Simulation summary

Task: estimate the optB88-vdW result for hexagonal Cu3Sn in P6_3/mmc, no. 194.
Answer: average DOS within approximately ±0.2 eV of the Fermi level 0.254 states/eV per atom

Task: estimate the PBEsol result for AuSbTe in C2/m.
Answer: cell volume per atom 27.7 Å³ per atom

Task: estimate the PET-OMat-S (machine-learned potential) result for monoclinic HfPdNi2Si4 in Pm, no. 6 (-2.4% uniaxial strain along [001]).
Answer: E(ε) − E(0) 1.788 meV atom⁻¹ and uniaxial stress (tension positive) -1.731 GPa

Q: What does ωB97X give for Cu2BiScSe4 in Fmm2?
A: The calculated band gap is 5.31 eV.

Q: What does MS-B86bl give for tetragonal Ti2FeIrCo2Al2 in P-4m2, no. 115?
A: The formation enthalpy is -0.75 eV per atom.

Q: What does TASK give for triclinic C4H10Se in P1, no. 1?
A: The average electron effective mass is 1.43 m_e.

Task: estimate the SevenNet-l3i5+D3(BJ) (machine-learned potential) result for triclinic C8H21NO4Se in P-1, no. 2.
Answer: cell volume per atom 8.2 Å³ per atom

Task: estimate the PET-OMAD-S (machine-learned potential) result for β-HgS in F-43m.
Answer: cell volume per atom 25.3 Å³ per atom
Experimentally, it has a volume of 25.05 Å³/atom (diffraction).

Task: estimate the PBEsol+SOC result for cubic strontium stannate in Pm-3m, no. 221.
Answer: calculated band gap 1.26 eV
When SrSnO3 (perovskite, Pnma) is measured, the optical gap is 4.06 eV.

Task: estimate the HSE06+D3(BJ) result for monoclinic CBr2OS in P2_1/c, no. 14.
Answer: calculated band gap 3.81 eV

Task: estimate the optB88-vdW+SOC result for GaPdMn2N in P4/mmm (on the lattice of FePdMn2N).
Answer: net spin moment 1.14 μB/atom

Task: estimate the HISS result for monoclinic C10H6Ga2F4N4 in C2/m, no. 12 (+3% uniaxial strain along [001], other dimensions held).
Answer: average electron effective mass 3.19 m_e